Simulation summary

According to phonons alone in r²SCAN, at 300 K, Zr4GaC2 (Cmcm) has an electronic mean free path ℓ at T = 300 K of 4.8 nm and a ρph(300 K) of 38.07 μΩ·cm. At the phonons alone in PBEsol, with the spins held in order, at 300 K level, Mn₃Co₂₀B₆ (Fm3̄m) shows a ρph(300 K) of 138.71 μΩ·cm. According to r²SCAN, NaSrP (P6̄2m) has a volumetric mass density of 3.10 g/cm3, a ΔE vs. competing phases of -82 meV atom⁻¹ and a cohesive energy of 3.08 eV atom⁻¹. At the r²SCAN level, Ca₃Pd₄Ge₄ (Immm) (spin-orbit: if heavy) shows an ωln of 13.8 meV, a clean-limit London penetration depth (r2SCAN, with any spin-orbit correction) of 62 nm, an intrinsic coherence length ξ0 (r²SCAN, SOC-corrected where applicable) of 3814 nm and a product λ⟨ω²⟩ of EPC constant and mean square phonon frequency in r2SCAN, with any SOC correction of 100 meV². At the DD-r²SCANH level, CaSc₂O₄ (Fd3̄m) shows a DD-r²SCANH Eg(min. direct) − Eg(fundamental) of 0.23 eV. According to Boltzmann equation in r²SCAN+rVV10, 1T-GeS₂ (P3̄m1) has a wave-like tunneling fraction of the lattice thermal conductivity at 300 K from the Boltzmann transport equation with r2SCAN of 1.34 %, a lattice thermal conductivity anisotropy ratio κ_max/κ_min at 300 K (BTE, r2SCAN) of 5.77, a κ_lat along the lowest-conductivity axis (T = 300 K, BTE, r²SCAN) of 2.10 W/(m·K), an average phonon linewidth-to-frequency ratio at 300 K from the Boltzmann transport equation with r2SCAN of 2.43 % and a r²SCAN+rVV10 κl,avg at T = 300 K of 8.78 W/(m·K). According to r²SCAN, Y₂AlS (Cmcm) has a shear modulus G of 33 GPa and an E of 87 GPa. At the derived from AMSET without the carriers' screening of phonons (r²SCAN's bands fitted to HSE06's, with spin-orbit coupling), and from the phonons' Boltzmann equation (r²SCAN) level, Cu2HgSiSeS3 (Cm) shows a dimensionless figure of merit at 600 K, optimised over electron concentration, with the phonon thermal conductivity scaled from 300 K of 0.353. At the r²SCAN+rVV10 level, boron subarsenide (B₆As) shows a calculated bandgap energy of 2.8 eV. As measured, B6As (R-3m) has a band gap of 3.37 eV (294 K, photoluminescence). At the r²SCAN level, Y₃Ni₄Ga₄ (Immm) shows a bulk modulus of 102 GPa. At the r²SCAN+DMFT at 600 K with a fixed double counting, paramagnetic, with an assumed rate for phonons level, Mn₃Pd (P4̄m2) shows a DMFT resistivity at 600 K of 138 μΩ·cm and a Seebeck coefficient S of the paramagnetic phase at T = 600 K from DMFT of -1 μV K⁻¹. According to Meep, on r²SCAN+rVV10 with the gap of HSE06, Zn₂VO₄ (P4₁22) has a 365 nm extinction ratio as a wire-grid polarizer of 3.1 dB and an optical transmission through the wire-grid polarizer (WGP) at 365 nm of 84 %. According to the RPA on the spins' coupling (on r²SCAN+U's orbitals), popovite (Cu₅O₂(AsO₄)₂) has an E_AFM − EFM (RPA) of -10 meV per magnetic atom. At the Boltzmann equation in r²SCAN+rVV10 level, Mg₄Te₃Se (P4̄m2) shows a wave-like tunneling fraction of the lattice thermal conductivity at 300 K from the Boltzmann transport equation with r2SCAN of 0.72 %, a κ_lat anisotropy (most conductive over least conductive direction) at T = 300 K in r2SCAN with a dispersion correction of 1.24, a lattice thermal conductivity along the least conductive direction at 300 K (dispersion-corrected r2SCAN) of 8.70 W/(m·K), a mean relative phonon linewidth at 300 K (dispersion-corrected r2SCAN) of 0.8 % and an isotropic average of the lattice thermal conductivity tensor at 300 K (Boltzmann transport, r2SCAN meta-GGA) of 10.09 W/(m·K). At the r²SCAN level, the (110) surface of CaCr4C4 (I4/m) shows a WF of 2.1 eV. At the Boltzmann equation in r²SCAN+rVV10, with Si's mass set to 65.4 level, ZnSiAsP (Cc) (temperature: 300, mass of: Si, mass: 65.4) shows a share of κ_lat due to interband phonon tunnelling at 300 K (r2SCAN, Boltzmann equation, mass substitution on one element) of 0.33 %, a four-phonon contribution to the total scattering rate of heat-carrying phonons at 300 K with one element's mass modified (BTE, r2SCAN) of 6.8 %, a phonon mean free path at 50% cumulative lattice thermal conductivity at 300 K (BTE, r2SCAN, one element's mass changed) of 299.1 nm, an a-axis lattice thermal conductivity κ_lat at 300 K with mass substitution on one element (r2SCAN, phonon BTE) of 24.20 W/(m·K), a r2SCAN lattice thermal conductivity κ_lat in the b direction at 300 K from the Boltzmann transport equation with one element's mass altered of 23.71 W/(m·K) and a c-axis lattice thermal conductivity at 300 K from the Boltzmann transport equation in r2SCAN with the atomic mass of one element altered of 24.72 W/(m·K). At the r²SCAN level, Sc₃Se₂S₂ (C2/m) shows a volume of 21 Å^3/atom. According to r²SCAN, Sm5Pt2Te2 (Cmcm) has a volume of 28 Å^3/atom. At the r²SCAN level, Sc2Ni3Be (P63/mmc) shows a net spin moment of 0.0 μB/atom. According to r²SCAN+rVV10, Tl₂Ti₂O₅ (C2/m) has a shear modulus G of 25 GPa and an E of 67 GPa. At the r²SCAN+rVV10 level, Rh₂InGe (P2₁/c) shows a ΔEf of -0.5 eV atom⁻¹. At the GGA-PBEsol level, CeOs₂Si₂ (I4/mmm) shows a bulk modulus of 181 GPa. According to r²SCAN+DMFT at 600 K with a fixed double counting, MnCoGe (Pnma) has a relative change in resistivity for a tenfold reduction in the assumed scattering rate of 0.00 %, a paramagnetic PF (DMFT, 600 K) of 2.0 μW/(cm K²) and a κel (DMFT, PM phase, T = 600 K) of 6.6 W/(m·K). At the r²SCAN level, HfZr5N4 (C2/m) shows a ratio of the second-largest to the largest principal plasma energy of 0.76, a flat-surface absorptance averaged over the solar spectrum of 44 %, a visible light transmittance of a film 10 nm thick of 25 %, a plasmonic figure of merit −ε′/ε″ at 633 nm of 0.00, a reflectance (633 nm) of 54 % and a ΔR between polarizations at 633 nm of 3 points.